Simulation summary

When unstrained BeO (P42/mnm) is measured, the volume is 6.97 Å³/atom (diffraction). With HSE06, we obtain for β-beryllium oxide (ε_[100] = -2%, uniaxial) an atomic volume of 7 Å^3/atom.